Computed values

Compound  Symmetry  Case  Method  Result  experiment
ordered ZnSe₀.₅Te₀.₅  P3m1, no. 156  -  GGA-PBEsol  lowest optical phonon at the zone centre (negative if imaginary) 41.69 cm⁻¹  -
MoSSe  P-6m2  -1.6% biaxial strain in the (0001) plane  PBE+D3(BJ)  lowest optical phonon at the zone centre (negative if imaginary) 35.62 cm⁻¹  -
SnFCl  P4/nmm  on the lattice of PbFCl  AM05  lowest optical phonon at the zone centre (negative if imaginary) -47.75 cm⁻¹  -
Ba2 Hg1 Mg1 O4  P4/mmm, no. 123  -  PET-OMat-S (machine-learned potential)  lowest optical phonon at the zone centre (negative if imaginary) -25.19 cm⁻¹  -
Ca1 Cd1 Li4 Sn2  R3̄m, no. 166  -  GGA-PBEsol  lowest optical phonon at the zone centre (negative if imaginary) 42.12 cm⁻¹  -
Ge1 O2  Pnma, no. 62  -  GGA-PBE  lowest optical phonon at the zone centre (negative if imaginary) 90.40 cm⁻¹; mean electronic relative permittivity 3.499; long-wavelength refractive index (mean over directions) 1.871  Ge1 O2 (P42/mnm): electronic permittivity 4.4 (along c); Ge1 O2 (amorphous): refractive index 1.606 (fused)
Ru2 Ta1 Ti1  P4/mmm, no. 123  -  MACE-MPA-0 (machine-learned potential)  lowest optical phonon at the zone centre (negative if imaginary) 99.40 cm⁻¹  -
Li1 N1 Ru1  P6₃mc, no. 186  -  SevenNet-0 (machine-learned potential)  lowest optical phonon at the zone centre (negative if imaginary) 23.15 cm⁻¹  -